Simulation summary

Formula & Symmetry & Case & Method & Remark & Highest Γ-point phonon frequency [cm^-1] & experiment \\
\hline
spinel Ga2MgO4 & - & (001) biaxial strain, ε = -1% & DFT (PBEsol) & without LO-TO splitting & 686 & unstrained Ga2MgO4 (alloy, Fd-3m): highest zone-centre phonon = 744 cm⁻¹ (Raman) \\
BaMgTe4 & #14 & - & DFT (PBE) & without LO-TO splitting & 207 & - \\
BeNaSb & #194 & (0001) biaxial strain, ε = -0.8% & DFT (PBEsol) & without LO-TO splitting & 552 & - \\
cubic perovskite F3KNi & - & (001) biaxial strain, ε = +0.8% & RPBE & doubtful; without LO-TO splitting & 386 & unstrained F3KNi (Pm-3m): highest zone-centre phonon = 448 cm⁻¹ (at room temperature, by infrared reflectivity) \\